Task: estimate the DFT (LDA) result for MoPd2 (space group #71).
Answer: average volume per atom 14.2 Å³ per atom

Task: estimate the DFT-HSE06 result for Al4S4TeSe (space group Imm2).
Answer: average volume per atom 25.2 Å³ per atom

Q: What does DFT-HSE06 give for NaAlSe2 (space group #15) (+0.8% biaxial strain in the (001) plane)?
A: The average volume per atom is 26.0 Å³ per atom.

Q: What does AM05 give for ordered Rb0.6Na0.4I (space group #71)?
A: The average volume per atom is 42.7 Å³ per atom.

Task: estimate the DFT-PBEsol result for AgAu3In8 (space group #221).
Answer: average volume per atom 23.4 Å³ per atom

Task: estimate the DFT-r2SCAN result for MnRu2Sn (space group #123).
Answer: average volume per atom 15.0 Å³ per atom

Q: What does DFT (LDA) give for BaAlGa2Si (space group #107)?
A: The average volume per atom is 21.3 Å³ per atom.

Task: estimate the DFT (LDA) result for TiNiCuSi2 (space group #119).
Answer: average volume per atom 12.6 Å³ per atom

Task: estimate the DFT-HSE06 result for GaAl3BAs5 (space group #160) (-2.25% biaxial strain in the (0001) plane).
Answer: average volume per atom 20.4 Å³ per atom

Task: estimate the MACE-MPA-0 (machine-learned potential) result for Ca3ZnO4 (space group #6).
Answer: average volume per atom 15.7 Å³ per atom

Q: What does DFT-PBEsol give for chalcopyrite silver gallium selenide (at 6 GPa)?
A: The average volume per atom is 22.4 Å³ per atom.
In experiments on AgGaSe2 (I-42d) at ambient pressure, the volume is 24.26 Å³/atom (diffraction).

Task: estimate the SevenNet-0+D3(BJ) (machine-learned potential) result for Sr5N2S2 (space group #12).
Answer: average volume per atom 24.8 Å³ per atom

Task: estimate the DFT-PBEsol result for V3IrRh2 (space group #12).
Answer: average volume per atom 13.3 Å³ per atom

Task: estimate the BEEF-vdW result for strontium yttrium niobate (Sr2YNbO6) (space group #12).
Answer: average volume per atom 14.6 Å³ per atom
In the lab, Sr2YNbO6 (P21/c) shows a volume of 14.05 Å³/atom (293 K, diffraction).

Q: What does DFT (LDA) give for ordered In0.5Ga0.5Te (space group #140) (-1.5% uniaxial strain along [100])?
A: The average volume per atom is 27.9 Å³ per atom.

Task: estimate the rVV10 result for ZrTiTe4 (space group C2/m) (+2.4% uniaxial strain along [100]).
Answer: average volume per atom 30.1 Å³ per atom